Compound  Space group  Method  Result  lab value
CaSiF₆  R3̄  an optimally tuned hybrid (PBE-based)  computed smallest vertical gap minus fundamental gap at the optimally tuned hybrid level 0.00 eV; tuned fraction of short-range exact exchange 49.2 %; spread Ω of the Wannier function used in the optimal tuning 2.43 Å²  -
KAsF₆  Fm3̄m  PBE0  magnetization M 0.00 μ_B/atom  -
delafossite-type TaCuN₂  -  r2SCAN  ΔHf -0.70 eV per atom  -
FeMnBi₂O₆  Pc  r²SCAN+U  ΔHf -1.59 eV per atom  -
TlLuO2  R-3m  r2SCAN  computed energy gap 1.35 eV  -
V₂Na₅F₉  Cm  r²SCAN+U  ρ 3.00 g/cc; E_hull (compound itself excluded from the hull) 56 meV/atom  -
AsPTe₃  P1  HSE06+D3  atomic volume 27.6 Å³/atom  -
Zn₁₄Pt₃La₂  R3̄m  r2SCAN  atomic volume 16.6 Å³/atom  -
Eu2PH  R-3m  r2SCAN  magnetization M 3.50 μ_B/atom  -
Ir₇Si  Fm3̄m  r2SCAN  atomic volume 14.0 Å³/atom  -
CuNaTe  P4/nmm  r²SCAN+rVV10  atomic volume 22.1 Å³/atom  volume 22.73 Å³/atom (diffraction)
SrHI  P4/nmm  r2SCAN  ρ 4.36 g/cc; E_hull (compound itself excluded from the hull) -41 meV/atom; cohesive energy of the solid 3.16 eV per atom  density 4.43 g/cm³ (PbClF type, 298 K)